First-principles data

We ran SOGGA11 on cubic Ti2Ni (space group Fd-3m) and found that its density of states within about 0.4 eV of the Fermi level is 1.518 states/eV per atom.

When a neutral Ge-on-Si antisite (site 2 of 2) in SnGe3Si (space group Cm) (30-atom cell) is calculated with vdW-DF-cx, the density of states within about 0.4 eV of the Fermi level is 0.055 states/eV per atom.

We ran DFT-PBEsol on F incorporated on the O sublattice in tetragonal terbium oxide chloride (TbOCl) (space group P4/nmm) (1 out of 8) and found that its calculated gap between filled and empty levels is 0.000 eV.

We ran DFT-HSE06 on monoclinic Pd2Pt3Te (space group C2/m) and found that its energy of formation is -0.2 eV per atom.

When Si substituting for Ga (site 2 of 3) in Ga7AlAs8 (space group Fmm2) (1 in 14) is calculated with DFT-HSE06, the calculated widest gap near the Fermi level is 1.343 eV and the calculated gap between filled and empty levels is 0.000 eV.

When a neutral Au antisite on the Bi site in tetragonal YAuBi2 (space group P4/mmm) (32 atoms per supercell, pure elements as reference) is calculated with DFT-HSE06 (remark: doubtful: it includes the strain energy of another functional's geometry), the defect formation energy is -0.2 eV.

We ran DFT-PBEsol on a neutral Ru-site vacancy in cubic TaRuCoZn (space group F-43m) (32 atoms per supercell, pure elements as reference) and found that its defect formation energy is 1.7 eV.

When cubic Ti6SnPb (space group F4_132) is calculated with DFT (LDA) (remark: doubtful: it includes the strain energy of another functional's geometry), the energy of formation is -0.2 eV per atom.

When a rhombohedral NaInSe2(11-20) slab (space group R-3m) (slab thickness = 7.9 Å) is calculated with DFT-r2SCAN, the surface energy is 0.3 J/m².

We ran DFT-r2SCAN on P substituting for O (site 3 of 4) in CaZrTi2O7 (space group C2) (1 in 21) and found that its net spin moment of the cell is 1 μB and its largest spin moment on one atom is 0.469 μB.

We ran PET-OMAD-S (machine-learned potential) on tetragonal Sc2Pd2Sn (space group P4/mbm) and found that its shear modulus (Hill average) is 38.47 GPa, its Young's modulus (Hill average) is 102.8 GPa, its elastic constant C11 is 161.2 GPa, its elastic constant C12 is 81.98 GPa, its elastic constant C13 is 85.41 GPa and its elastic constant C33 is 123.7 GPa.

We ran TASK on monoclinic MgY2F8 (space group C2/m) and found that its calculated smallest direct gap is 9.864 eV.

We ran r2SCAN+D4 on hexagonal Ca2Mg3Ag (space group P6_3/mmc) (remark: doubtful: it includes the strain energy of another functional's geometry) and found that its energy of formation is -0.2 eV per atom.

When a (11-20) film of ScTlGeCl6 (slab thickness of about 10 Å, indexed in the ordered cell, Cl atoms nearest the surface replaced with F) is calculated with DFT-HSE06, the electron affinity is 2.8 eV.

We ran DFT-r2SCAN on an orthorhombic MnPt3Cu(110) slab (space group Cmcm) (slab thickness = 7.6 Å) (remark: not the ground state) and found that its net moment is 1.0 μB per atom.

We ran AM05 on the (10-10) surface of Tl2ZrF6 (space group P-3m1) (21.0 Å film) and found that its surface energy is 0.1 J/m².

We ran DD-r2SCANH on Mg incorporated on the Zn sublattice in ilmenite-type zinc metatitanate (1 out of 8) and found that its calculated widest gap near the Fermi level is 5.381 eV and its calculated gap between filled and empty levels is 5.381 eV. Experimentally, undoped ZnTiO3 (R-3) has a band gap of 3.06 eV.

We ran DFT-HSE06 on As substituting for Te (site 4 of 4) in HgZn7S4Te4 (space group P3m1) (1 in 12) (remark: doubtful) and found that its net spin moment of the cell is 0.000 μB and its largest spin moment on one atom is 0.123 μB.

We ran DFT-HSE06 on the (101) surface of Hf4CuGa (space group P4/mcc) (6.1 Å film) and found that its work function is 3.7 eV.

When EuC2 (space group I4/mmm) is calculated with MACE-MPA-0 (machine-learned potential), the volume is 17 Å³ per atom. Experimentally, EuC2 (C2/c) has a volume of 18.70 Å³/atom (298 K, diffraction).

When tetragonal InAg6Al (space group P4/mmm) is calculated with TPSS, the density of states within about 0.4 eV of the Fermi level is 0.289 states/eV per atom.

When a tetragonal ZrAg4(110) slab (space group I4/m) (slab thickness = 13.9 Å) is calculated with v2-sregTM, the calculated band gap is 0.0 eV.

We ran r2SCAN+rVV10 on a tetragonal SrMg2Zn2(100) slab (space group I4/mmm) (slab thickness = 6.6 Å) and found that its surface energy is 0.9 J/m².

We ran r2SCAN+SOC on a tetragonal TiRh4Al5(110) slab (space group P4/mmm) (slab thickness = 4.2 Å) and found that its work function is 4.6 eV.